DFT results

When orthorhombic Rb$_2$Cu$_2$STe (Amm2) (+1.5% uniaxial strain along [010]) is calculated with r²SCAN, the calculated E$_g$ (direct) is 1.705 eV.
When rhombohedral BaBiO$_3$ (R$\bar{3}$) (-2% uniaxial strain along [0001]) is calculated with PBEsol (remark: doubtful: the gap is so narrow that the bands may be crossed or inverted), the calculated E$_g$ (direct) is 0.962 eV.
We ran HSE06 on rhombohedral MgCd$_5$ZnTe$_7$ (R3m) and found that its calculated E$_g$ (direct) is 1.647 eV.
When moschelite (HgI) (at 0.5 GPa) is calculated with HSE06+D3(BJ), the calculated E$_g$ (direct) is 2.551 eV.
When tetragonal HCl (I4mm) (at 1.5 GPa) is calculated with r2SCAN+rVV10, the calculated E$_g$ (direct) is 5.907 eV.
We ran r2SCAN+D3(BJ) on monoclinic GeSbSe (C2/m) and found that its calculated E$_g$ (direct) is 0.830 eV.
We ran r2SCAN+D3(BJ) on C6H8N2O2 (P21/c) (at 4.5 GPa) and found that its calculated E$_g$ (direct) is 2.337 eV.
When monoclinic SrCaSnPbTe$_4$ (P2/m) (+3% uniaxial strain along [010]) is calculated with HSE06, the calculated E$_g$ (direct) is 1.675 eV, the hole conductivity effective mass (directional harmonic mean) is 0.320 m0, the E$_{strain}$ is 4.086 meV/atom and the longitudinal stress in uniaxial tension (+) or compression (−) is 1.341 GPa.
We ran HSE06+D3(BJ) on monoclinic C$_{14}$H$_8$Se$_2$ (P2$_1$/c) and found that its calculated E$_g$ (direct) is 3.133 eV, its arithmetic mean of the Voigt and Reuss shear moduli is 4.81 GPa, its E$_{VRH}$ is 12.51 GPa and its Voigt-Reuss-Hill Poisson ratio ν$_{VRH}$ is 0.301.
We ran PBEsol on monoclinic La$_2$ZnPtO$_6$ (C2/m) and found that its calculated E$_g$ (direct) is 1.697 eV.
We ran SOGGA on tetragonal Co$_2$WSi$_3$ (P$\bar{4}$m2) (+0.8% biaxial strain in the (001) plane) and found that its calculated E$_g$ (direct) is 0.523 eV.
We ran rev-vdW-DF2 on trigonal ZrW$_2$O$_8$ (P$\bar{3}$m1) and found that its calculated E$_g$ (direct) is 3.493 eV. When ZrW2O8 (P213) is measured, the band gap is 4.0 eV (powder).
When monoclinic TlAg$_2$AuS$_2$ (C2/c) is calculated with r2SCANh, the calculated E$_g$ (direct) is 1.934 eV.
When rhombohedral Sr$_3$Sb$_2$O$_8$ (R$\bar{3}$m) is calculated with GW (G0W0 from r2SCAN), the calculated E$_g$ (direct) is 5.100 eV.
When monoclinic Mg$_2$Zn$_4$Se$_5$Te (Cm) (-1% biaxial strain in the (100) plane) is calculated with M11, the calculated E$_g$ (direct) is 7.132 eV.
When orthorhombic YHfNO$_2$ (I2$_1$2$_1$2$_1$) (at 20 GPa) is calculated with DSH, the calculated E$_g$ (direct) is 4.801 eV.
We ran PBE0 on 4H-ZnS and found that its calculated E$_g$ (direct) is 3.932 eV. Experimentally, ZnS (P63mc) has a band gap of 3.85 eV (4H).
When monoclinic C$_{10}$H$_2$Cl$_2$O$_2$S$_2$ (P2$_1$/c) (at 2 GPa) is calculated with vdW-DF-cx, the calculated E$_g$ (direct) is 0.544 eV.
We ran HSE06 on tetragonal AgYF$_4$ (P4/mmm) and found that its calculated E$_g$ (direct) is 4.793 eV and its optical transition energy (median) is 14.11 eV.
We ran r2SCAN+D3(BJ) on trigonal ZrP$_2$O$_6$H$_2$ (P$\bar{3}$m1) and found that its calculated E$_g$ (direct) is 4.878 eV.
When In2PAs (Pm) (+1% biaxial strain in the (100) plane) is calculated with HSE06, the calculated E$_g$ (direct) is 0.770 eV.
We ran TASK on orthorhombic Sr$_2$Ca$_2$SiGe (Imma) and found that its calculated E$_g$ (direct) is 1.357 eV.
We ran MN12-SX on hexagonal CaCdOS (P6$_3$mc) (+1.5% uniaxial strain along [0001], other dimensions held) and found that its calculated E$_g$ (direct) is 2.615 eV.
When CaF2 (P63/mmc) (at 8 GPa) is calculated with PBEsol+D3, the calculated E$_g$ (direct) is 6.402 eV. Measurements on CaF2 (Fm-3m) at ambient pressure find a smallest direct gap of 12.1 eV (far-UV reflectance).
We ran B1WC on γ-SeO$_2$ (+3.6% shear strain between [001] and [100]) and found that its calculated E$_g$ (direct) is 5.138 eV.
We ran sX-LDA on triclinic Na$_4$Ga$_4$As$_3$P (P1) and found that its calculated E$_g$ (direct) is 0.762 eV.
We ran r2SCAN+D3(BJ) on triclinic C$_{18}$H$_{10}$S$_4$ (P$\bar{1}$) (at 4 GPa) and found that its calculated E$_g$ (direct) is 0.830 eV.
We ran GAM on orthorhombic Ag$_2$SnSe$_2$Te (Cmc2$_1$) and found that its calculated E$_g$ (direct) is 0.188 eV.
We ran PBEsol0 on rhombohedral InAl$_3$Sb$_2$As$_2$ (R3m) and found that its calculated E$_g$ (direct) is 1.088 eV.
When 2H-CuGaO$_2$ (P6$_3$/mmc) (+2% uniaxial strain along [0001], other dimensions held) is calculated with PBEsol+D3(BJ), the calculated E$_g$ (direct) is 1.472 eV. As measured, unstrained CuGaO2 (Pna21) has a band gap of 1.47 eV (powder, diffuse reflectance absorption edge).
When monoclinic Cd$_3$Zn$_3$S$_2$Se$_4$ (Pm) (+1.6% biaxial strain in the (001) plane, other dimensions held) is calculated with HSE06, the calculated E$_g$ (direct) is 1.718 eV.
We ran B1WC on monoclinic Mg$_2$Cd$_2$ZnS$_5$ (Cm) and found that its calculated E$_g$ (direct) is 3.024 eV.